| Compound | Symmetry | measured | Theory | a-axis length [angstrom] | Unit-cell parameter c [angstrom] |
|---|---|---|---|---|---|
| Th2Ga | I4/mcm | a = 7.481, c = 5.95 Å (diffraction) | r²SCAN | 7.546 | 5.848 |